DFT (PBE) predicts that orthorhombic Ta2O5 (tantalum pentoxide) (No. 55) has a volume of 17.8 Å^3/atom. Experimentally, Ta2O5 (Pmmm) has a volume of 12.73 Å³/atom (diffraction).